DFT results

crystal, space group, system, theory, remark, result, experimental value
NbGe2, Fddd, -, AM05, -, D(E) averaged from about 0.2 eV below to about 0.2 eV above EF 0.388 states/eV per atom, -
FrLuTe2, P63/mmc, -, r2SCAN+D3(BJ), without LO-TO splitting, ω_max(Γ) 158 cm-1, -
WPd2, Immm, +1% biaxial strain in the (001) plane, HSEsol, -, volume 15 Å³/atom, -
MgZn3Zr4Rh4, I4mm, -0.8% uniaxial strain along [001], DFT-r2SCAN, without LO-TO splitting, ω_max(Γ) 320 cm-1, -
CaCd3ZnTe5, R3m, -, r2SCAN0, -, calculated smallest valence-to-conduction band gap at the same k-point 2.700 eV, -
Ba2ScO3Cl, P4/nmm, -, r2SCAN+D3(BJ), -, hole eff. mass (directional harmonic avg.) 2.277 m₀, -
CsLiTe, Pnma, -, PET-OMat-S (machine-learned potential), without LO-TO splitting, ω_max(Γ) 372 cm-1, -
W3S5Se, P3m1, -, r2SCAN+D3(BJ)-ATM, -, volume 19 Å³/atom, -
La3O4Br, P4/mmm, -, DFT-HSE06, -, calculated smallest valence-to-conduction band gap at the same k-point 4.211 eV, -
WO3, Pm-3m, +6.75% shear strain between [001] and [110], DFT-PBEsol, -, strain energy Es 13.53 meV/atom; τ 4.664 GPa, -
ZnPd2Cu, Fm-3m, -, WC, -, D(E) averaged from about 0.2 eV below to about 0.2 eV above EF 0.175 states/eV per atom; Fermi-surface average of vF 9.467 10⁵ m/s, -
In4P3As, Amm2, -, PET-MAD-S 1.6 (machine-learned potential), -, average κL at 300 K 38.95 W/m·K; isotropic average of the lattice thermal conductivity tensor at 300 K in the absence of isotopic disorder 39.09 W/m·K, -
Pb2AlNbO6, I4/m, -, SevenNet-l3i5 (machine-learned potential), -, lowest q = 0 optical phonon frequency ν_opt (minus sign if imaginary) -32.59 cm-1, -
NaAlS2, C2, on the lattice of NaAlSe2, DFT-r2SCAN, without LO-TO splitting, ω_max(Γ) 498 cm-1, -
Ge2SSe, I41/amd, -, optB88-vdW, -, formation energy -0.3 eV per atom, -
NaCrTiS4, Cm, at 5 GPa, DFT-HSE06, -, volume 19 Å³/atom, -
BeHgS2, Pmc21, -, r2SCAN+D4, -, static dielectric constant 13, -
Ga4AsSb3, Pmm2, -, r2SCAN50, doubtful, calculated smallest valence-to-conduction band gap at the same k-point 2.913 eV, "GaAs0.25Sb0.75 (alloy, F-43m): band gap = 0.68 eV (polycrystal, 300 K, optical)"
NaSbS2, R3m, -, DFT-r2SCAN, -, volume 23 Å³/atom, NaSbS2 (P-1): volume = 23.95 Å³/atom (diffraction)
GaSBr, C2/m, -, PET-OMat-S+D3(BJ) (machine-learned potential), -, bulk modulus K 17 GPa, -
Mo3WO12, Cm, "+2.4% biaxial strain in the (001) plane, other dimensions held", DFT-r2SCAN, -, static dielectric constant 12, -
MgHg2Te3, Cmc21, -, MVS, -, hole eff. mass (directional harmonic avg.) 0.380 m₀, -
Mo6Sn2O, P-3m1, -, DFT-r2SCAN, -, volume 16 Å³/atom, -
AlCu, P6/mmm, -1.2% uniaxial strain along [1-100], DFT (LDA), -, volume 14 Å³/atom, unstrained AlCu (C2/m): volume = 14.03 Å³/atom (diffraction)